Computed values

Q: What does DFT-r2SCAN give for orthorhombic FeIrO₄ (Cmmm)?
A: The volume is 10.5 Å³ per atom.

Task: estimate the r2SCAN+rVV10 result for rhombohedral Ba₂N (dibarium nitride) (R3̄m).
Answer: volume 34.7 Å³ per atom
Experiment gives it a volume of 35.03 Å³/atom (293 K, diffraction).

Q: What does r2SCAN+D4 give for rhombohedral BiSb (bismuth antimonide) (R3m)?
A: The volume is 33.4 Å³ per atom.

Task: estimate the r2SCAN+rVV10 result for Rb2NiVS4 (Fddd).
Answer: volume 25.6 Å³ per atom